Computed values

monoclinic Ca₂Mn₃O₈ (calcium manganese oxide) (space group C2/m) by WC -> cell volume per atom 11.4 Å^3/atom; vs measured: volume = 11.53 Å³/atom (diffraction)
HfTaO4 (space group I-4m2), at 12 GPa by PET-OMAD-S (machine-learned potential) -> cell volume per atom 12.2 Å^3/atom
trigonal Ge2 S3 Sc2 Se2 (space group P3m1), (0001)-plane biaxial strain: -1% by rVV10 -> cell volume per atom 22.3 Å^3/atom
Cu2ZnSnS4 (space group I-4), -1.5% uniaxial strain along [001] by DFT (PBEsol) -> cell volume per atom 19.4 Å^3/atom; vs measured: unstrained Cu2ZnSnS4 (I-4): volume = 20.02 Å³/atom (293 K, diffraction)
tetragonal C2 Cr1 Hf3 N2 (space group P4mm) by DFT (PBE) -> cell volume per atom 11.6 Å^3/atom
tetragonal Ba1 P1 Pd2 Sb1 (space group P4mm) by DFT (PBEsol) -> cell volume per atom 22.6 Å^3/atom
normal spinel MgGa₂O₄, (001)-plane biaxial strain: -2% by DFT (PBE) -> cell volume per atom 10.6 Å^3/atom
tetragonal EuTiO₃ by r2SCAN meta-GGA -> cell volume per atom 11.8 Å^3/atom; vs measured: EuTiO3 (Pm-3m): volume = 11.91 Å³/atom (diffraction)
hexagonal intermetallic MgAl (space group P-6m2) by WC -> cell volume per atom 19.2 Å^3/atom
tetragonal Ca1 Cl1 Mg1 N1 (space group I-4m2) by DFT (PBE) -> cell volume per atom 17.6 Å^3/atom
β-GaSe, (0001)-plane biaxial strain: +0.8% by r²SCAN+D3(BJ) -> cell volume per atom 24.8 Å^3/atom; vs measured: unstrained GaSe (P63/mmc): volume = 24.24 Å³/atom (diffraction)
trigonal ordered Mg₀.₅Zn₀.₅O (space group P3m1) by DFT-LDA -> cell volume per atom 11.6 Å^3/atom
Sr2MgReO6 (space group Fm-3m) by DFT (PBE) -> cell volume per atom 12.7 Å^3/atom; vs measured: Sr2MgReO6 (I4/mmm): volume = 12.30 Å³/atom (diffraction)
monoclinic Co1 Cu1 Ge1 Si1 (space group Pm), +0.8% strain applied along the [010] axis by DFT (PBE) -> cell volume per atom 13.6 Å^3/atom
ThSb2 (space group P4/nmm) by BLYP -> cell volume per atom 32.0 Å^3/atom; vs measured: volume = 28.97 Å³/atom (diffraction)
trigonal Au2 Br2 Cl1 Cu1 (space group P3m1) by DFT (PBE) -> cell volume per atom 21.8 Å^3/atom
tetragonal intermetallic RuIrCuAl (space group P4mm) by SevenNet-l3i5 (machine-learned potential) -> cell volume per atom 13.5 Å^3/atom
tetragonal InGa₂N₃ (indium gallium nitride) (space group I-4m2), +2% strain applied along the [001] axis by DFT (PBE) -> cell volume per atom 13.4 Å^3/atom
rhombohedral PbHgTe₂ (lead mercury telluride) (space group R-3m) by r2SCAN meta-GGA -> cell volume per atom 31.4 Å^3/atom
hexagonal CsInO₂ (cesium indium oxide) (space group P6₃/mmc) by DFT (PBE) -> cell volume per atom 17.7 Å^3/atom
HfTiNi2Sn2 (space group Pmn21), +3% biaxial strain in the (100) plane by PET-MAD-S 1.6 (machine-learned potential) -> cell volume per atom 18.6 Å^3/atom
orthorhombic intermetallic TaW₂Mo (space group Pmmm) by DFT (PBE) -> cell volume per atom 16.5 Å^3/atom
monoclinic ordered W₀.₄Mo₀.₆ (space group C2/m), -1% strain applied along the [001] axis by r2SCAN meta-GGA -> cell volume per atom 15.8 Å^3/atom
orthorhombic As2 Eu3 Sb2 (space group Fdd2) by PBE+U -> cell volume per atom 31.2 Å^3/atom